Calculated properties

When Ca4ClF3At4 [No. 121] is calculated with HSE06+D3, the density is 5.412 g/cm³, the mean distance to the nearest neighbour is 2.718 Å, the lattice constant a is 5.888 Å, the lattice constant c is 19.34 Å, the mean distance from F to its 4 nearest neighbours is 2.449 Å and the mean distance from Cl to its 4 nearest neighbours is 2.643 Å.
When NbTa2Mo6 [No. 162] is calculated with PET-OMat-S (machine-learned potential), the lowest optical phonon at the zone centre (negative if imaginary) is 113.1 cm⁻¹.
We ran r²SCAN on Y2Ga [No. 140] and found that its resistivity times mean free path, ρλ (along c) is 12.85 10⁻¹⁶ Ω m².
We ran PBEsol on LaAlGa2 [No. 164] and found that its lowest optical phonon at the zone centre (negative if imaginary) is 29.52 cm⁻¹.
We ran PET-OMat-S (machine-learned potential) on Ta2RhRu [P4/mmm] and found that its elastic constant C44 is 59.52 GPa, its Poisson's ratio (Hill average) is 0.380, its longitudinal speed of sound in a polycrystal is 4.650 km/s, its transverse speed of sound in a polycrystal is 2.045 km/s and its elastic Debye temperature is 272.5 K.
We ran MGGAC on CsHSe [Ama2] and found that its hole mass (harmonic mean over directions) is 1.314 m_e.
When SrLiZn [No. 129] (on the lattice of SrMgZn) is calculated with r²SCAN, the mean distance to the nearest neighbour is 3.038 Å and the mean distance from the Li site to its 12 nearest neighbours is 3.219 Å.
When PbCd3Se2Te2 [No. 38] is calculated with BLYP, the hole mass (harmonic mean over directions) is 0.713 m_e.
We ran PBEsol on Zr4PtGa [No. 97] and found that its elastic constant C33 is 160.6 GPa, its elastic constant C44 is 43.44 GPa, its Drude plasma energy (mean over directions) is 2.755 eV, its Drude plasma energy (in the basal plane) is 2.070 eV, its Drude plasma energy (along c) is 3.768 eV and its resistivity times mean free path, ρλ (mean over directions) is 18.19 10⁻¹⁶ Ω m².
We ran r²SCAN+SOC on HfVN2 [No. 59] (remark: not the ground state; doubtful: it includes the strain energy of another functional's geometry) and found that its formation energy is -1.48 eV/atom.
When calcium hexafluorotitanate [No. 225] is calculated with SevenNet-0+D3(BJ) (machine-learned potential), the volume is 17.8 Å³/atom. As measured, CaTiF6 (R-3m) has a volume of 16.99 Å³/atom (diffraction).
We ran PBEsol on Li2ZnSiS4 [No. 121] and found that its bulk modulus is 51 GPa.
We ran HSE06 on LiAgGeO3 [No. 19] and found that its density is 5.179 g/cm³, its mean distance to the nearest neighbour is 1.870 Å, its lattice constant a is 4.698 Å, its lattice constant b is 6.331 Å, its lattice constant c is 10.15 Å and its mean distance from Ag to its 2 nearest neighbours is 2.314 Å.
When Bi3InO [Pm-3m] is calculated with HSE06, the formation energy is 0.03 eV/atom.
We ran PET-OMat-S (machine-learned potential) on ScHfZr3 [No. 8] (+0.8% biaxial strain in the (001) plane) and found that its energy relative to the unstrained cell is 1.113 meV/atom and its mean in-plane stress, positive in tension is 0.945 GPa.
We ran rSCAN on double perovskite Sr2AlTaO6 [Fm-3m] (+3% biaxial strain in the (110) plane, other dimensions held) and found that its computed band gap is 3.94 eV.
We ran LDA on RbCoF6 [No. 166] and found that its density of states within about 0.2 eV of the Fermi level is 0.759 states/eV per atom, its spin polarisation near the Fermi level is -100 % and its largest spin moment on one atom is 1.282 μB.
We ran r²SCAN on TiSi2C3 [P3m1] and found that its lattice constant a is 3.146 Å, its lattice constant c is 7.868 Å, its density is 3.448 g/cm³, its mean distance to the nearest neighbour is 1.912 Å, its shortest distance from C to its first shell of neighbours is 1.880 Å and its longest distance from C to its first shell of neighbours is 2.082 Å.
When SrPdZn [No. 187] is calculated with PET-OMat-S (machine-learned potential), the volume is 24.6 Å³/atom.
When Ni2AgZn [No. 123] is calculated with HSE06, the bulk modulus is 139 GPa.
We ran MACE-MPA-0 (machine-learned potential) on K2Ag2TiSe4 [No. 21] and found that its lowest optical phonon at the zone centre (negative if imaginary) is 19.53 cm⁻¹.
When K2NaLiZn2Te4 [No. 21] is calculated with r²SCAN, the formation energy is -0.94 eV/atom.
When Sc2O2Se [No. 164] is calculated with PBEsol on HSE06 bands+SOC, the electron mobility at 300 K (mean over directions) is 57.25 cm²/(V s), the electron mobility at 300 K (in the basal plane) is 62.62 cm²/(V s), the electron mobility at 300 K (along c) is 46.51 cm²/(V s), the electron mobility at 300 K (along the stress) is 46.51 cm²/(V s), the electron mobility at 300 K (across the stress, on average) is 62.62 cm²/(V s) and the hole mobility at 300 K (mean over directions) is 64.43 cm²/(V s).
When BaSrLaRuO6 [No. 146] (+1.5% uniaxial strain along [11-20]) is calculated with SCAN0 (remark: not the ground state), the largest spin moment on one atom is 2.245 μB.
When AlGaP2O8 [No. 8] (on the lattice of AlGaV2O8) is calculated with r²SCAN (remark: without LO-TO splitting), the highest zone-center phonon is 1173 cm-1.
We ran PET-OMat-S (machine-learned potential) on Ba2MnZn2P2O2 [I4/mmm] and found that its shear modulus (Hill average) is 38.06 GPa, its Young's modulus (Hill average) is 93.92 GPa, its elastic constant C11 is 121.1 GPa, its elastic constant C12 is 51.82 GPa, its elastic constant C13 is 33.77 GPa and its elastic constant C33 is 72.63 GPa.
When CsOsF6 [R-3] is calculated with GAM, the magnetic moment is 0.38 μB/atom.
We ran PET-OMat-S (machine-learned potential) on Ag3AuS2 [No. 166] and found that its volume is 26.4 Å³/atom. In the lab, Ag3AuS2 (P4132) shows a volume of 19.13 Å³/atom (diffraction).
We ran optB86b-vdW on Ir4Sn3Pb5 [No. 215] and found that its volume is 23.5 Å³/atom.
We ran PET-OMat-S (machine-learned potential) on YAlSi [No. 187] and found that its formation energy is -0.60 eV/atom.
We ran vdW-DF-C09 on Pt3Si [No. 221] and found that its volume is 14.6 Å³/atom.
We ran DD-r²SCANH on α-gallium nitride and found that its computed band gap is 3.54 eV. In experiments on GaN (P63mc), the band gap is 3.34 eV.